Computed values

Q: What does r2SCAN+SOC give for LaAu3 (P63/mmc)?
A: The volume is 22.6 Å3/atom.

Task: estimate the PBEsol result for ordered Ge<sub>1.5</sub>Si<sub>1.5</sub>C (Pm).
Answer: volume 16.1 Å3/atom

Task: estimate the MACE-MPA-0 (machine-learned potential) result for the Sr-Ag-Zn compound SrAg<sub>4</sub>Zn (P-6m2).
Answer: volume 22.1 Å3/atom

Q: What does PBEsol give for W<sub>2</sub>Ca<sub>3</sub>BaO<sub>6</sub>F<sub>8</sub> (P1)?
A: The volume is 14.2 Å3/atom.

Task: estimate the r2SCAN result for MgNiO<sub>3</sub> (magnesium nickel oxide) (R-3).
Answer: volume 9.3 Å3/atom

Q: What does MACE-MPA-0 (machine-learned potential) give for K<sub>2</sub>CdPbO<sub>4</sub> (potassium cadmium lead oxide) (P2/m)?
A: The volume is 16.2 Å3/atom.

Task: estimate the MACE-MPA-0 (machine-learned potential) result for Ta<sub>4</sub>Sc<sub>2</sub>LuYO<sub>16</sub> (C2).
Answer: volume 11.8 Å3/atom

Q: What does PBEsol give for BaSr<sub>2</sub>Nb<sub>2</sub>O<sub>8</sub> (barium strontium niobium oxide) (R3m)?
A: The volume is 16.1 Å3/atom.

Task: estimate the PET-OMat-S (machine-learned potential) result for Ti<sub>2</sub>RhNiSb<sub>2</sub> (titanium rhodium nickel antimonide) (R3m).
Answer: volume 18.5 Å3/atom

Task: estimate the PET-OMat-S (machine-learned potential) result for LaPdGe<sub>2</sub> (lanthanum palladium germanide) (Cmcm).
Answer: volume 21.5 Å3/atom

Q: What does PBEsol give for GaAlLa<sub>2</sub>Ca<sub>2</sub>S<sub>8</sub> (Pm)?
A: The volume is 22.6 Å3/atom.

Task: estimate the PBEsol result for LiNaPb2Cl6 (R3).
Answer: volume 26.2 Å3/atom

Task: estimate the PBEsol result for Li<sub>4</sub>CaAsP (P2/m).
Answer: volume 17.1 Å3/atom

Q: What does r2SCAN+D3(BJ) give for W2S3Te (C2/m)?
A: The volume is 19.8 Å3/atom.

Q: What does r2SCAN+D3(BJ) give for Sb<sub>3</sub>AsSe<sub>6</sub> (P2<sub>1</sub>/m)?
A: The volume is 27.9 Å3/atom.

Task: estimate the PBEsol result for Hf7TiMo6 (Pm).
Answer: volume 17.9 Å3/atom

Task: estimate the MACE-MPA-0 (machine-learned potential) result for MgCdZn<sub>2</sub>Se<sub>4</sub> (magnesium cadmium zinc selenide) (Cm).
Answer: volume 26.2 Å3/atom

Task: estimate the r2SCAN result for KRhSe2 (P-3m1).
Answer: volume 23.1 Å3/atom

Q: What does PBEsol give for the Ba-Ag-In compound BaAg<sub>3</sub>In (I4mm)?
A: The volume is 25.2 Å3/atom.

Task: estimate the r2SCAN result for the Ca-Mg-Rh compound Ca<sub>2</sub>MgRh<sub>2</sub> (P4/mbm).
Answer: volume 21.2 Å3/atom

Q: What does PBEsol give for tetragonal PbTiO3 (P4mm)?
A: The volume is 12.6 Å3/atom.
In the lab, PbTiO3 (P4mm) shows a volume of 12.68 Å³/atom (298 K, diffraction).

Task: estimate the PET-MAD-S 1.6 (machine-learned potential) result for ZrTaN<sub>3</sub> (zirconium tantalum nitride) (Pnma).
Answer: volume 10.7 Å3/atom

Task: estimate the MACE-MPA-0 (machine-learned potential) result for GdBiS<sub>3</sub> (gadolinium bismuth sulfide) (Cm).
Answer: volume 30.3 Å3/atom

Q: What does MACE-MPA-0 (machine-learned potential) give for Si<sub>5</sub>GeC<sub>2</sub>Sn<sub>2</sub> (Cm)?
A: The volume is 18.8 Å3/atom.